1. lead metaantimonate [P-31m, #162]: DFT-PBEsol lowest ω_opt(Γ) (< 0 if imaginary) 75.97 1/cm, orientationally averaged electronic relative permittivity εr,∞ 4.514, long-wavelength refractive index n∞ averaged over polarisation directions 2.125, ne − no -0.043; vs lab value: refractive index 1.92 (at 589 nm, along c, immersion in Cargille liquids)
2. Sc3CAs [Cmcm, #63]: PET-OMat-S (machine-learned potential) lowest ω_opt(Γ) (< 0 if imaginary) 125.8 1/cm
3. intermetallic YAg2Ga2 [I4/mmm, #139]: DFT-HSE06 lowest ω_opt(Γ) (< 0 if imaginary) 71.45 1/cm
4. YPd2Tl3 [P6/mmm]: DFT-PBEsol lowest ω_opt(Γ) (< 0 if imaginary) -59.92 1/cm
5. titanium niobium carbide (Ti3Nb2C4) [C2/m, #12]: PET-OMat-S (machine-learned potential) lowest ω_opt(Γ) (< 0 if imaginary) 167.0 1/cm
6. tin lead cadmium selenide (Sn2PbCdSe4) [Cmmm, #65]: N12 lowest ω_opt(Γ) (< 0 if imaginary) -39.92 1/cm
7. intermetallic Mo4Al [I4/m, #87]: DFT-HSE06 lowest ω_opt(Γ) (< 0 if imaginary) 188.6 1/cm
8. Cd3MgSe3Te [Amm2, #38]: DFT-r2SCAN lowest ω_opt(Γ) (< 0 if imaginary) 30.47 1/cm
9. Hf2FePb [Cmcm]: MACE-MPA-0 (machine-learned potential) lowest ω_opt(Γ) (< 0 if imaginary) 34.76 1/cm
10. intermetallic BaAgAlGa2 [Imm2, #44]: SevenNet-l3i5 (machine-learned potential) lowest ω_opt(Γ) (< 0 if imaginary) 42.60 1/cm
11. intermetallic Co2Fe2Ni3 [Cm, #8]: SevenNet-l3i5 (machine-learned potential) lowest ω_opt(Γ) (< 0 if imaginary) 140.3 1/cm
12. intermetallic TaWIrRh5 [Amm2, #38]: DFT-PBEsol lowest ω_opt(Γ) (< 0 if imaginary) 107.9 1/cm